Simulation summary

At the HSE06 level, TaPdRhAl (I4/mmm) shows a calculated energy band gap of 0.0 eV.
According to DD-RSH-CAM, ferroelectric NaNO2 has a calculated energy band gap of 7.9 eV. Measurements on it find an optical gap of 3.14 eV (293.15 K, optical absorption edge).
At the HISS level, Mn3InC (Pm-3m) shows a cell volume per atom of 15 Å³ per atom.
At the EAM (force field) level, CoPtCu10 (C2/m, #12) shows a transverse acoustic velocity vT in polycrystalline form of 2.321 km s⁻¹ and an elastic-constant Debye temperature TD of 340.8 K.
According to LDA, Mg3Ga2O6 (R3m, #160) has a directionally averaged hole effective mass (harmonic mean) of 2.589 m_0.
At the HSE06 level, stannite-type Ag2ZnSnS4 ((001)-plane biaxial strain: +1%) shows a lattice parameter along the a axis of 5.570 angstrom, a c lattice constant of 12.07 angstrom, a mass density of 4.682 g/cm^3, a mean nearest-neighbor separation of 2.433 angstrom, a d_min(Ag–first shell) of 2.565 angstrom and a d_max from Ag to its first coordination shell of 2.565 angstrom. Measurements on unstrained Ag2ZnSnS4 (pirquitasite, I-4) find a density of 4.822 g/cm³ (X-ray density, natural mineral). Measurements on unstrained Ag2ZnSnS4 (pirquitasite, stannite type, I-42m) find a = 5.786, c = 10.829 Å.
According to PBEsol, WO3 (P4/nmm) (-3.6% biaxial strain in the (100) plane) (remark: doubtful: the cell's symmetry or starting geometry may have kept it from a lower structure) has a cell volume per atom of 13 Å³ per atom. Measurements on unstrained WO3 (P4/nmm) find a volume of 13.83 Å³/atom (diffraction).
According to r2SCAN, Ti2Rh4SiGe (Cmmm, #65) ((001)-plane biaxial strain: +0.75%) has an average DOS within approximately ±0.2 eV of the Fermi level of 0.357 states/eV per atom, an E_strain of 2.352 meV/atom and a mean in-plane stress σ∥ (positive = tensile) of 3.588 GPa.
According to PET-OMAD-S (machine-learned potential), pyrite PdSe2 ((001)-plane biaxial strain: +0.75%) has an E_strain of 0.524 meV/atom and a mean in-plane stress σ∥ (positive = tensile) of 0.612 GPa.
At the HISS level, ScBiAs2O8 (Pnc2) shows a directionally averaged hole effective mass (harmonic mean) of 0.847 m_0 and a formation energy referenced to the Pbcn phases of BiAsO4 and ScAsO4 of 27.70 meV/atom.
At the r2SCAN level, KLiSnS2 (C2/m, #12) (external pressure of 4 GPa) shows a cell volume per atom of 23 Å³ per atom.
According to r2SCAN, In2AlGa2P4As (Cm, #8) has a one-third of the trace of the high-frequency dielectric tensor of 9.480 and an orientationally averaged refractive index in the long-wavelength limit of 3.079.
According to HSE06, ZnTiF6 (Fm-3m, #225) has a cell volume per atom of 15 Å³ per atom.
According to r2SCAN+rVV10, GeAs2Te4 (R-3m, #166) ((0001)-plane biaxial strain: -1.2%) has a relative change in the (0001) interplanar spacing of 1.308 %.
According to HSE06+BSE, Be2PN3 (Cmc2_1, #36) has a n_BSE(589 nm) of 2.150.
According to HSE06, In3GaTe6 (R3, #146) has a cell volume per atom of 31 Å³ per atom.
According to PET-OMat-S (machine-learned potential), alpha-AgGaO2 (external pressure of 2.5 GPa) has a cell volume per atom of 12 Å³ per atom. Measurements on AgGaO2 (Pna21) at ambient pressure find a volume of 13.59 Å³/atom (293 K, diffraction).
According to PBEsol, CdSe (R3m, #160) (remark: without LO-TO splitting) has a highest-frequency Γ mode without LO–TO splitting of 196 1/cm.
According to PBEsol, Na2PdH6 (Fm-3m, #225) has a lowest q = 0 optical phonon frequency ν_opt (minus sign if imaginary) of 141.5 1/cm, a one-third of the trace of the high-frequency dielectric tensor of 3.639, an orientationally averaged refractive index in the long-wavelength limit of 1.907 and a birefringence Δn (ne − no) of 0.000.
According to HSE06, CuAgO (Cmcm) has a cell volume per atom of 14 Å³ per atom.
According to PBEsol, SiO2 (Ibam, #72) ((010)-plane biaxial strain: -2.4%) (remark: without LO-TO splitting) has a highest-frequency Γ mode without LO–TO splitting of 1210 1/cm. Experiment gives unstrained SiO2 (P42/mnm) a highest zone-centre phonon of 966.2 cm⁻¹ (Raman).
According to r2SCAN, Ag2ZnI4 (I-4, #82) has a lowest q = 0 optical phonon frequency ν_opt (minus sign if imaginary) of 27.99 1/cm, a one-third of the trace of the high-frequency dielectric tensor of 4.422, an orientationally averaged refractive index in the long-wavelength limit of 2.103 and a birefringence Δn (ne − no) of -0.024.
At the PET-MAD-S 1.6 (machine-learned potential) level, FrLuO2 (P6_3/mmc, #194) shows a bulk modulus of 101 GPa.
At the PBEsol+SOC level, Ta3TiC2Sn2 (P3m1, #156) shows an average DOS within approximately ±0.2 eV of the Fermi level of 0.460 states/eV per atom.
At the r2SCAN level, InGaAs2 (R-3m) shows a ΔEf of -0.2 eV atom⁻¹.
At the r2SCAN level, Bi2O2Te (I4/mmm, #139) ((001)-plane biaxial strain: +0.8%) shows a cell volume per atom of 21 Å³ per atom.
According to PBEsol, Fr2RbK3H6 (Cm, #8) has a cell volume per atom of 26 Å³ per atom.
At the PBEsol+DMFT level, V4SnB2Se (P-6m2, #187) (in the V4SnC2Se lattice) shows a highest long-lived on-site d-electron moment in the paramagnetic (PM) phase of 0.175 μ_B, a largest instantaneous d-electron local moment of 1.834 μ_B and a quasiparticle mass enhancement of 1.258.
According to HSE06, Bi2O3 (R-3c, #167) has a calculated min. direct gap of 3.846 eV. When Bi2O3 (β, tetragonal, P-421c) is measured, the band gap is 2.58 eV.
At the HSE06 level, SnGe3O8 (R-3, #148) shows a calculated energy band gap of 3.1 eV.
According to r2SCAN+SOC, HfZrMoRh (P4mm, #99) has an average DOS within approximately ±0.2 eV of the Fermi level of 0.774 states/eV per atom.
At the PBEsol level, HfTi2PtAu2Al3 (Amm2, #38) shows an average DOS within approximately ±0.2 eV of the Fermi level of 0.456 states/eV per atom, a GH of 65.14 GPa, a Young's modulus (Voigt–Reuss–Hill average) of 171.3 GPa, a polycrystalline Poisson's ratio ν (Hill average) of 0.315, an aggregate compressional wave velocity VP of 4.817 km s⁻¹ and a transverse acoustic velocity vT in polycrystalline form of 2.503 km s⁻¹.